TmNi2B2C (I4/mmm); DFT (LDA); formation energy -0.59 eV per atom
zircon-type LuO4P (I4_1/amd, No. 141); revPBE+D3; lattice constant a 6.817 Å; lattice constant c 5.996 Å [experiment: a = 6.783, c = 5.947 Å (xenotime)]
orthorhombic BaFe2Se3 (Pnma, No. 62); DFT-r2SCAN; formation energy -1.10 eV per atom
orthoferrite FeO3Tm; PBE0; volume 10.9 Å³ per atom [experiment: volume = 11.10 Å³/atom (diffraction)]
CdI2-type GeI2 (P-3m1); HSEsol; formation energy -0.33 eV per atom [experiment: formation enthalpy = -77.83 kJ/mol, or -0.2689 eV/atom (powder, 298 K, solution calorimetry)]
cubic F2Sr; vdW-DF-cx; bulk modulus 70 GPa [experiment: bulk modulus = 69.44 GPa (fluorite, 295 K, isothermal, ultrasonic pulse)]
Bi3(TeO6)(BO3) (P63), on the r2SCAN structure; G₀W₀@r²SCAN, plus r²SCAN's shift by spin-orbit coupling; calculated least direct gap 4.17 eV
tetragonal AuBr3Cs perovskite (I4/mmm, No. 139); DFT-PBEsol; volume 33.0 Å³ per atom